Simulation summary

At the SCAN level, tetragonal HfRh2Co (space group P4/mmm, #123) shows a density of states N(E) averaged over approximately E_F ± 0.2 eV of 0.571 states/eV per atom, a mean magnitude of the group velocity on the Fermi surface of 4.252 10⁵ m/s, a degree of spin polarisation around E_F of -31.70 % and a maximum site-projected spin moment of 2.049 μB.
At the DD-r2SCANH level, Na4OBrI (space group I4mm) shows a calculated band-gap energy of 5.00 eV.
At the r²SCAN level, trigonal LaInCN2O2 (space group P3m1, #156) shows a lowest ω_opt(Γ) (< 0 if imaginary) of 85.64 cm^-1, a mean electronic dielectric constant ε_∞ of 4.405, a mean long-wavelength refractive index of 2.099 and a n_e − n_o of 0.318.
According to r²SCAN, orthorhombic K2GeClBr3 (space group Immm, #71) has a directionally averaged hole effective mass (harmonic mean) of 0.157 m_e.
At the GGA-PBEsol level, cubic TaNi2 (space group Fd-3m, #227) shows a density of states N(E) averaged over approximately E_F ± 0.2 eV of 1.408 states/eV per atom.
At the PBEsol+SOC level, ThOsH6 (space group R-3m) shows a polycrystalline shear modulus in the Voigt-Reuss-Hill approximation of 64.15 GPa, an E_Hill of 161.1 GPa, an elastic modulus C11 of 232.6 GPa, an elastic modulus C12 of 68.11 GPa and an elastic modulus C13 of 64.25 GPa.
At the r²SCAN level, orthorhombic C2Si3 (space group Imm2, #44) shows a mean atomic volume of 11.9 A^3/atom.
Measurements on unstrained TaS2 (2H, P63/mmc) find a highest zone-centre phonon of 400 cm⁻¹ (Raman spectroscopy). At the rVV10 level, 2H-tantalum disulfide (space group P63/mmc, #194) (+1.5% biaxial strain in the (0001) plane) (remark: without LO-TO splitting) shows a top zone-centre optical mode of 380 cm^-1.
At the r²SCAN level, rhombohedral ScZn3InO6 (space group R3m, #160) shows a directionally averaged hole effective mass (harmonic mean) of 1.133 m_e.
At the HSE level, rhombohedral Ag2GeCdCl6 (space group R3, #146) shows a calculated min. direct gap of 3.883 eV.
At the PET-OMat-S+D3(BJ) (machine-learned potential) level, monoclinic ScInAl2N4 (space group C2/m, #12) shows a bulk elastic modulus of 222 GPa.
When SrSnO3 (Pnma) is measured, the volume is 13.13 Å³/atom (diffraction). According to r²SCAN, monoclinic strontium stannate (space group C2/m, #12) has a mean atomic volume of 15.1 A^3/atom.